[HSE06] zirconia (ZrO₂) (P4₂/nmc), applied [001]–[110] shear of +1.5%: mean nearest-neighbour (NN) spacing = 2.071 Å, minimum distance from Zr to its nearest neighbors = 2.071 Å, longest Zr bond length in the first coordination shell = 2.074 Å
[PET-OMAD-S (machine-learned potential)] Ga₄Al₃InAs₆Bi₂ (Cm): ΔEf = -0.18 eV/atom
[r2SCAN+D3(BJ)] Ti₄Se₇Te (P3m1): computed energy gap = 0.00 eV
[HSE06] TaCr₂TiC₂ (P6₃/mmc) (remark: doubtful: the cells may be in different spin or electronic states, so their differences needn't come from the stated change): V/N = 11.1 Å³/atom
[LDA] SiSTe (P2/m): near-Fermi-level density of states (DOS, window half-width ≈ 0.2 eV) = 0.187 states/eV per atom
[SevenNet-l3i5 (machine-learned potential)] IrFe₅Si₂ (P4̄m2): lowest zone-center optical phonon frequency (negative if imaginary) = 79.38 1/cm
[GAM] Ni7Cd (Fm-3m): magnetization M = 0.48 μ_B/atom
[rVV10] C10H16O5 (P1), at 1 GPa: unit-cell edge length a = 5.751 Å, lattice parameter c = 7.115 Å, volumetric mass density = 1.518 g/cm^3, mean nearest-neighbour (NN) spacing = 1.144 Å, minimum distance from H to its nearest neighbors = 0.990 Å, longest H bond length in the first coordination shell = 1.104 Å
[PET-OMAD-S+D3(BJ) (machine-learned potential)] strontium orthovanadate (Sr₃V₂O₈) (C2), ε_biax = -0.8% in the (001) plane: V/N = 13.3 Å³/atom; vs experiment: unstrained Sr3V2O8 (R-3m): volume = 14.10 Å³/atom (diffraction)
[r2SCAN+rVV10] CrLiKO₄ (I4̄), ε_biax = -1% in the (001) plane: average electron effective mass = 4.45 m_0
[LDA] B2 GaRh (Pm3̄m): ΔEf = -0.68 eV/atom; vs experiment: formation enthalpy = -146 kJ/mol (give or take 0.024, by direct synthesis calorimetry)
[SevenNet-l3i5 (machine-learned potential)] AuCuRb₂Cl₂Br₄ (I4/mmm): ΔEf = -1.02 eV/atom